{"compound": "PbTiCSn", "space_group": "P3m1, No. 156", "method": "DFT-PBEsol", "E_f [eV atom⁻¹]": 0.53}
{"compound": "α-cristobalite SiO2", "space_group": "P41212", "method": "DFT (LDA)", "average volume per atom [Å^3/atom]": 12.6, "observed": "volume 14.27 Å³/atom (296 K, diffraction)"}
{"compound": "MgS (magnesium monosulfide)", "space_group": "Fm3̄m, No. 225", "system": "constrained to the MgSe lattice", "method": "PET-OMAD-S (machine-learned potential)", "isotropic shear modulus μ (Hill approximation) [GPa]": 32.13, "E_VRH [GPa]": 76.90, "C11 [GPa]": 68.14, "C12 [GPa]": 29.29, "C44 [GPa]": 45.03, "Poisson's ratio from the Hill-averaged bulk and shear moduli": 0.197}
{"compound": "alpha-quartz GeO2", "space_group": "P3221", "system": "+3% biaxial strain in the (0001) plane, other dimensions held", "method": "rigid-ion Morse (force field)", "remark": "doubtful", "strain energy [meV atom⁻¹]": 7.608, "mean in-plane stress σ∥ (positive = tensile) [GPa]": 3.793}
{"compound": "GeSi2O6", "space_group": "C2", "system": "+3% shear strain between [010] and [100]", "method": "DFT-r2SCAN", "theoretical band gap [eV]": 5.40}
{"compound": "Ga₆P₂AsSb₃", "space_group": "Pm, No. 6", "system": "-2.4% biaxial strain in (001), no Poisson relaxation", "method": "DFT-PBEsol", "⟨dNN⟩ [Å]": 2.427, "shortest P–X distance (X in the first shell) [Å]": 2.349, "d_max from P to its first coordination shell [Å]": 2.406}
{"compound": "silver tantalum niobium oxide (Ag₂TaNbO₆)", "space_group": "R3, No. 146", "method": "DFT (LDA)", "average volume per atom [Å^3/atom]": 11.7}
{"compound": "ordered Cd₀.₅Zn₀.₅S", "space_group": "P3m1, No. 156", "system": "ε_biax = -1.5% in the (0001) plane", "method": "DFT-PBE", "lowest zone-center optical phonon frequency (negative if imaginary) [cm^-1]": 29.53}
{"compound": "B₂NP", "space_group": "P6̄m2, No. 187", "method": "DFT (LDA)", "E_f [eV atom⁻¹]": 0.02}
{"compound": "copper cobalt antimonide (Cu₃CoSb₂)", "space_group": "P4mm, No. 99", "method": "DFT-PBE", "remark": "doubtful", "E_f [eV atom⁻¹]": 0.09}
{"compound": "BAlAs2", "space_group": "P-4m2", "method": "PET-MAD-S 1.6 (machine-learned potential)", "K0 [GPa]": 87}
{"compound": "rubidium silver manganese fluoride (Rb₂AgMn₃F₁₂)", "space_group": "R3̄m, No. 166", "method": "DFT-r2SCAN", "highest spin magnetic moment among all atomic sites [μB]": 3.780}
{"compound": "Na3AlCSe", "space_group": "Ima2", "method": "DFT-PBEsol", "average volume per atom [Å^3/atom]": 19.9}
{"compound": "RbCaBr₂I", "space_group": "Pmma, No. 51", "system": "+2.4% uniaxial deformation along [001], cell otherwise fixed", "method": "HSE06@PBE", "theoretical band gap [eV]": 4.30}
{"compound": "Ga4PAs2Sb", "space_group": "Pm", "system": "-1% biaxial strain in the (100) plane", "method": "DFT-PBEsol", "average volume per atom [Å^3/atom]": 23.1}
{"compound": "hafnium titanium nitride (Hf₂Ti₅N₇)", "space_group": "Immm, No. 71", "system": "ε_biax = -2.4% in the (001) plane", "method": "DFT-PBEsol", "average volume per atom [Å^3/atom]": 9.6}